TiSn<sub>2</sub>Se<sub>6</sub> (No. 12), -3% biaxial strain in the (001) plane
functional: HSE06
remark: doubtful
calculated direct gap E<sub>g</sub>,dir: 0.900 eV

GaAlB<sub>2</sub>N<sub>4</sub> (No. 160), -1% biaxial strain in the (0001) plane
functional: r2SCAN
lattice strain Δd/d<sub>0</sub> of the (0001) planes: 0.303 %

InAl<sub>3</sub>N<sub>3</sub>As (No. 156)
functional: PBEsol
electronic density of states near the Fermi level (within about 0.2 eV): 0.136 states/eV per atom

LaPdZnGe<sub>2</sub> (No. 119), -1% biaxial strain in the (110) plane
functional: PET-MAD-S 1.6 (machine-learned potential)
remark: without LO-TO splitting
ω<sub>max</sub>(Γ): 225 cm^-1

monoclinic HfO<sub>2</sub> (No. 14)
functional: LDA
average volume per atom: 11.0 Å3/atom
expt.: volume 11.53 Å³/atom (diffraction)

HfSeTe (P-3m1)
functional: r2SCAN+D3(BJ)
remark: without LO-TO splitting
ω<sub>max</sub>(Γ): 215 cm^-1

Ta<sub>3</sub>Nb<sub>3</sub>As<sub>3</sub>Sb<sub>2</sub>P (No. 5), at 4 GPa
functional: HISS
average volume per atom: 17.6 Å3/atom

Pt2MgGa (P4/mmm)
functional: r2SCAN
ΔE<sub>f</sub>: -0.77 eV atom⁻¹

V<sub>4</sub>Mo<sub>3</sub>W (No. 69)
functional: SevenNet-0 (machine-learned potential)
remark: doubtful: it relaxed to a cell whose proportions differ from the given one's by over 8%
average volume per atom: 14.7 Å3/atom

TiMoSi<sub>2</sub>C<sub>4</sub> (No. 156), at 4 GPa
functional: r2SCAN
remark: without LO-TO splitting
ω<sub>max</sub>(Γ): 794 cm^-1

Sr<sub>2</sub>ZnCuAs<sub>2</sub> (No. 187)
functional: PBEsol
electronic density of states near the Fermi level (within about 0.2 eV): 0.485 states/eV per atom
VRH shear modulus G: 34.55 GPa
Young's modulus (Voigt–Reuss–Hill average): 86.16 GPa
C11: 120.4 GPa
C12: 44.16 GPa
C13: 30.51 GPa

Ta<sub>2</sub>Co (No. 140), +1% biaxial strain in the (110) plane
functional: vdW-DF-cx
remark: doubtful: the average over energy may be far from the value at the Fermi level itself, and can even change the other way
electronic density of states near the Fermi level (within about 0.2 eV): 0.872 states/eV per atom

Cs<sub>2</sub>ZnF<sub>5</sub> (No. 123), +2% biaxial strain in the (001) plane, other dimensions held
functional: HSE06
remark: doubtful: the average over energy may be far from the value at the Fermi level itself, and can even change the other way
electronic density of states near the Fermi level (within about 0.2 eV): 0.716 states/eV per atom

IrCu<sub>3</sub> (No. 47)
functional: LDA
ΔE<sub>f</sub>: 0.15 eV atom⁻¹

Sr2P2O7 (C2/m)
functional: HSE06
density ρ: 3.562 g/cm3
mean NN distance: 1.699 angstrom
lattice parameter a: 7.157 angstrom
lattice parameter b: 9.635 angstrom
unit cell dimension c: 4.790 angstrom
conventional unit cell angle β: 99.72 °
expt.: Sr2P2O7 (α, Pna21): density 3.65 g/cm³ (X-ray)

Pt<sub>3</sub>Ga (No. 221), on the lattice of Pt3Pb
functional: PET-MAD-S 1.6 (machine-learned potential)
remark: without LO-TO splitting
ω<sub>max</sub>(Γ): 120 cm^-1

Zr<sub>4</sub>CN<sub>3</sub> (No. 166), at 3 GPa
functional: r2SCAN+SOC
average volume per atom: 12.2 Å3/atom

CoMo<sub>3</sub> (No. 71), +1% uniaxial strain along [001], other dimensions held
functional: r2SCAN+rVV10
electronic density of states near the Fermi level (within about 0.2 eV): 0.741 states/eV per atom
⟨v<sub>F</sub>⟩: 4.572 10⁵ m/s
spin polarisation in the vicinity of the Fermi level: 6.58 %
largest local magnetic moment (spin contribution): 1.867 μ_B
E<sub>strain</sub>: 1.561 meV/atom
σ (uniaxial, tension positive): 3.563 GPa

Cu<sub>2</sub>MnZrSe<sub>4</sub> (No. 38), on the lattice of Cu2MnZrS4
functional: HSE06
remark: doubtful
magnetic moment per atom: 0.00 Bohr magnetons per atom

BaSrMgB<sub>2</sub>S<sub>6</sub> (No. 8)
functional: r2SCANh
calculated direct gap E<sub>g</sub>,dir: 2.714 eV

TaNbPt<sub>2</sub>Au<sub>8</sub> (No. 12)
functional: r2SCAN+SOC
ΔE<sub>f</sub>: -0.09 eV atom⁻¹

B2 LiPd
functional: PBEsol
lattice parameter a: 2.940 angstrom
density ρ: 7.411 g/cm3
mean NN distance: 2.546 angstrom
mean Li–neighbor distance (8 nearest neighbors): 2.546 angstrom
expt.: a = 2.977 Å (diffraction)

Ba<sub>4</sub>Zn (No. 139)
functional: PBEsol
remark: without LO-TO splitting
ω<sub>max</sub>(Γ): 102 cm^-1

Sc<sub>2</sub>BiSe (No. 166)
functional: PET-MAD-S 1.6 (machine-learned potential)
bulk modulus B: 63 GPa

Ga<sub>5</sub>Al<sub>2</sub>P<sub>3</sub>Sb<sub>4</sub> (No. 160), +3% biaxial strain in the (0001) plane, other dimensions held
functional: r2SCAN
lowest zone-centre optic mode frequency (negative when imaginary): 31.68 cm^-1

HfTaNb<sub>2</sub>C<sub>2</sub> (No. 156)
functional: mBEEF
electronic density of states near the Fermi level (within about 0.2 eV): 0.601 states/eV per atom

SrMgAl<sub>2</sub>Ge<sub>2</sub> (No. 164)
functional: r2SCAN
electronic density of states near the Fermi level (within about 0.2 eV): 0.279 states/eV per atom
intraband plasma frequency ω<sub>p</sub> (isotropic average): 5.821 eV
free-carrier plasma energy in the ab plane: 6.913 eV
free-carrier plasma energy in the c direction: 2.463 eV
(ρλ)_avg over directions: 16.04 10⁻¹⁶ Ω m²
ρλ figure of merit for basal-plane transport: 11.85 10⁻¹⁶ Ω m²

rock-salt CdS (Fm-3m), -0.5% biaxial strain in the (110) plane
functional: HSE06
average volume per atom: 20.2 Å3/atom
expt.: unstrained CdS (F-43m): volume 24.81 Å³/atom (diffraction)

Cd2SbAsS4Br2 (Cm)
functional: vdW-DF
hole effective mass (harmonic mean over directions): 1.052 m₀

cotunnite (PbCl<sub>2</sub>) (No. 62), at 4 GPa
functional: PBEsol
VRH shear modulus G: 16.63 GPa
Young's modulus (Voigt–Reuss–Hill average): 45.33 GPa
Poisson's ratio (Voigt–Reuss–Hill average): 0.363
polycrystalline longitudinal elastic wave velocity v<sub>l</sub>: 3.405 km s⁻¹
transverse sound velocity v<sub>t</sub> of the polycrystalline aggregate: 1.580 km s⁻¹
expt.: PbCl2 (orthorhombic, Pnma) at ambient pressure: shear modulus 10.24 GPa (298 K, Hill average of single-crystal constants, Brillouin scattering elastic constants), Poisson's ratio 0.342 (298 K, Hill average of single-crystal constants, Brillouin scattering elastic constants), longitudinal speed of sound 2.698 km/s (single crystal, 298 K, isotropic Hill average from single-crystal elastic constants, Brillouin scattering), transverse speed of sound 1.323 km/s (298 K, isotropic Hill average from single-crystal constants, Brillouin scattering elastic constants)

Zr<sub>2</sub>TiCu<sub>2</sub>In<sub>3</sub> (No. 38)
functional: BLYP
remark: doubtful: it includes the strain energy of another functional's geometry
ΔE<sub>f</sub>: -0.09 eV atom⁻¹

MgHF (No. 24)
functional: r2SCAN
highest Gamma-point phonon wavenumber of the calculated cell: 1835 cm^-1